Benchmark for TiPd2Sn (I4/mmm)

Lattice constant c
- calculated, PBEsol: 7.16 Å
- calculated, r2SCAN: 7.124 Å
- expt.: 6.045 Å (polycrystal, low-temperature powder XRD)

Debye temperature
- calculated, PET-OMat-S (machine-learned potential): 218.7 K
- calculated, PBEsol: 218.4 K
- calculated, r2SCAN: 226.3 K
- calculated, PET-MAD-S 1.6 (machine-learned potential): 242 K
- expt.: 237 K (polycrystal, calorimetric, low-temperature specific heat)

Lattice constant a
- calculated, PBEsol: 4.25 Å
- calculated, r2SCAN: 4.303 Å
- expt.: 4.588 Å (polycrystal, low-temperature powder XRD)